Q: What does r2SCAN give for BaLa2O2 in I4/mmm?
A: The volume is 34.9 A^3/atom.

Experimentally, Ta2O5 (Pmmm) has a volume of 12.73 Å³/atom (diffraction).
Q: What does PBEsol+D3(BJ)-ATM give for the tantalum oxide Ta2O5 in Cmmm?
A: The volume is 13.7 A^3/atom.

Task: estimate the r2SCAN result for ZrSi2CGe2 in Imm2.
Answer: volume 18.7 A^3/atom

Task: estimate the PBEsol result for ordered CaHg0.5Zn0.5S2 in R3m.
Answer: volume 25.9 A^3/atom

Task: estimate the rMS-RPBEl result for NaAgAl2S2Te2 in C2.
Answer: volume 27.7 A^3/atom

When ZnGeAs2 (I-42d) at ambient pressure is measured, the volume is 22.40 Å³/atom (diffraction).
Task: estimate the MACE-MPA-0 (machine-learned potential) result for chalcopyrite ZnGeAs2 (at 2 GPa).
Answer: volume 22.8 A^3/atom

Q: What does AM05 give for the hafnium titanium silicide HfTiSi in P4/nmm?
A: The volume is 16.7 A^3/atom.

Task: estimate the HSE06 result for Mn2Fe2Ni in I4mm (+1% uniaxial strain along [001]).
Answer: volume 14.2 A^3/atom

Task: estimate the PBEsol result for ordered Hg0.2Zn0.8Se0.2Te0.8 in R3m.
Answer: volume 28.0 A^3/atom

Task: estimate the HSE06+D3 result for SiSSe in Ima2 (at 6 GPa).
Answer: volume 21.2 A^3/atom

Q: What does TM give for intermetallic W2MoAl in P42/mmc?
A: The volume is 15.2 A^3/atom.

Task: estimate the MS1 result for ZrAg2In in P4mm.
Answer: volume 19.4 A^3/atom

Task: estimate the HSE06 result for the strontium bismuth sulfide SrBi2S6 in P-31m.
Answer: volume 28.0 A^3/atom

Task: estimate the PET-MAD-S 1.6 (machine-learned potential) result for ordered In0.25Al0.75Sb in Pmm2 (under uniaxial strain of +1.6% in the [100] direction).
Answer: volume 31.0 A^3/atom

Task: estimate the PBEsol result for intermetallic HfPtPdAg in I-4m2.
Answer: volume 16.2 A^3/atom

Q: What does PBEsol give for the barium strontium indium phosphide Ba2SrIn2P4 in C2/m?
A: The volume is 27.1 A^3/atom.